Computed values

PBE0 run on thallium bismuth selenide (R-3m, no. 166), neutral Bi-on-Tl antisite defect (Bi_Tl), 28-atom cell finished: maximum atom-resolved spin moment = 0.000 μ_B
HSEsol run on Mn2SbPSe6, sheet finished: maximum atom-resolved spin moment = 4.219 μ_B
DFT (PBE) run on FeAl2O4 (Fd-3m) finished: maximum atom-resolved spin moment = 3.483 μ_B
DFT (PBEsol) run on NaMnSb (P4/nmm, no. 129) finished: maximum atom-resolved spin moment = 3.561 μ_B; vs observed: ordered moment 4.08 μB (powder, for Mn, 24 K, neutron diffraction)
DFT (PBE) run on Li2CuO2 (Immm), (010) surface, 3.7 Å film (remark: doubtful) finished: maximum atom-resolved spin moment = 0.559 μ_B
LDA+U run on AgFeMo2O8 (P2) (remark: not the ground state) finished: maximum atom-resolved spin moment = 4.189 μ_B
hybrid DFT (HSE06) run on anti-CdCl2-type cesium oxide, substitutional F impurity at the O site (F_O), under +2% of biaxial strain in the (0001) plane, 14.3% F finished: maximum atom-resolved spin moment = 0.004 μ_B
r2SCANh run on BaSrTi2O6 (Cm), P substituting for O (site 3 of 4), 16.7% P finished: maximum atom-resolved spin moment = 0.375 μ_B
DFT (r2SCAN) run on HfVO4 (110) surface (I41md, no. 109), 4.7 Å film finished: maximum atom-resolved spin moment = 0.961 μ_B
PBE0@PBE run on Na2ReI6 (R-3), sheet, 2 layers finished: maximum atom-resolved spin moment = 2.186 μ_B
PBE+U run on CrF2 (P21/c), (010) surface, 6.9 Å film finished: maximum atom-resolved spin moment = 3.840 μ_B
DFT (PBEsol) run on CsRbCl2 (P4/mmm, no. 123), substitutional Se impurity at the Cl site (Se_Cl), 1 in 16 (remark: doubtful) finished: maximum atom-resolved spin moment = 0.487 μ_B
DFT (PBE) run on MnHgTe2 (11-20) surface (R3m, no. 160), 6.8 Å film (remark: not the ground state) finished: maximum atom-resolved spin moment = 4.197 μ_B
PW91 run on Li2MnO2 (P-3m1), (0001) surface, 20.9 Å film finished: maximum atom-resolved spin moment = 4.520 μ_B
PBE+D3(BJ) run on tolbachite (copper(II) chloride) (C2/m, no. 12), freestanding sheet, 4 layers finished: maximum atom-resolved spin moment = 0.517 μ_B
DFT (PBEsol) run on AuLaO2 (P63/mmc, no. 194), substitutional Hg impurity at the La site (Hg_La), 1 in 8 finished: maximum atom-resolved spin moment = 0.073 μ_B